Calculated properties

| Crystal | Space group | System | expt. | Theory | Mean atomic volume [Å^3/atom] |
|---|---|---|---|---|---|
| InAl7As5Bi3 | R3m | - | - | PBE0+SOC | 27 |
| ZnTe | P3m1 | - | ZnTe (F-43m): volume 28.08 Å³/atom (diffraction) | PET-OMAD-S (machine-learned potential) | 28 |
| Cd2HgZn3Se6 | P3m1 | - | - | PET-OMat-S (machine-learned potential) | 27 |
| smithsonite (ZnCO3) | R-3c | P = 6 GPa | ZnCO3 (R-3c) at ambient pressure: volume 9.39 Å³/atom (diffraction) | PET-MAD-S 1.6 (machine-learned potential) | 9 |
| TaWGe2Si2 | C2/m | - | - | r2SCAN | 15 |
| InZnPtBa | Cm | - | - | r2SCAN | 27 |
| SnPd3Mg2 | C2/m | - | - | HSE06 | 16 |
| W5TiN6 | P3m1 | - | - | HSE06 | 12 |